First-principles data

We ran QSGW with the vertex on wurtzite BP and found that its bandgap E_g (QSGW + vertex) is 1.98 eV and its smallest direct gap in vertex-corrected quasiparticle self-consistent GW is 3.89 eV. As measured, BP (F-43m) has a smallest direct gap of 4.25 eV (film, photo- and electroreflectance). As measured, BP (phase not stated) has a band gap of 2.1 eV (approximate value).
We ran QSGW with the vertex on orthorhombic GaAsO4 (Cmcm) and found that its bandgap E_g (QSGW + vertex) is 5.79 eV and its smallest direct gap in vertex-corrected quasiparticle self-consistent GW is 5.91 eV.
When trigonal SrBiSbO6 (P312) is calculated with QSGW with the vertex, the bandgap E_g (QSGW + vertex) is 4.50 eV and the smallest direct gap in vertex-corrected quasiparticle self-consistent GW is 4.63 eV.
When rhombohedral RbScTe2 (R-3m) is calculated with QSGW with the vertex, the bandgap E_g (QSGW + vertex) is 1.91 eV and the smallest direct gap in vertex-corrected quasiparticle self-consistent GW is 2.57 eV.
When orthorhombic InBr (Cmcm) is calculated with QSGW with the vertex, the bandgap E_g (QSGW + vertex) is 2.06 eV and the smallest direct gap in vertex-corrected quasiparticle self-consistent GW is 2.40 eV. Measurements on it find a band gap of 2.13 eV (single crystal, 2 K, wavelength-modulated absorption) and a smallest direct gap of 2.33 eV (2 K, polarised reflection).
We ran QSGW with the vertex on α-GeS and found that its bandgap E_g (QSGW + vertex) is 1.19 eV and its smallest direct gap in vertex-corrected quasiparticle self-consistent GW is 1.76 eV. Experiment gives it a band gap of 1.65 eV (orthorhombic, direct) and a smallest direct gap of 1.59 eV (single crystal, 295 K, photoreflectance).
When 4H-SiC is calculated with QSGW with the vertex, the bandgap E_g (QSGW + vertex) is 3.65 eV and the smallest direct gap in vertex-corrected quasiparticle self-consistent GW is 4.86 eV. In the lab, it shows a band gap of 3.26 eV (4H, below 5 K). In the lab, SiC (3C, F-43m) shows a smallest direct gap of 6.0 eV (298 K).
When K3BiO3 (I-43m) is calculated with QSGW with the vertex, the bandgap E_g (QSGW + vertex) is 5.88 eV and the smallest direct gap in vertex-corrected quasiparticle self-consistent GW is 5.90 eV.
We ran QSGW with the vertex on chalcopyrite CdSiAs2 and found that its bandgap E_g (QSGW + vertex) is 1.55 eV and its smallest direct gap in vertex-corrected quasiparticle self-consistent GW is 1.55 eV. Experiment gives it a band gap of 1.6 eV (chalcopyrite, 298 K).
We ran QSGW with the vertex on orthorhombic Pb2InTe2I (Cmcm) and found that its bandgap E_g (QSGW + vertex) is 0.80 eV and its smallest direct gap in vertex-corrected quasiparticle self-consistent GW is 0.90 eV.
We ran QSGW with the vertex on B3AsP2 (Cmc21) and found that its bandgap E_g (QSGW + vertex) is 2.12 eV and its smallest direct gap in vertex-corrected quasiparticle self-consistent GW is 2.15 eV.
We ran QSGW with the vertex on cation-ordered wurtzite Zn3WN4 and found that its bandgap E_g (QSGW + vertex) is 4.30 eV and its smallest direct gap in vertex-corrected quasiparticle self-consistent GW is 4.54 eV. When it is measured, the band gap is 4.0 eV (powder, diffuse reflectance).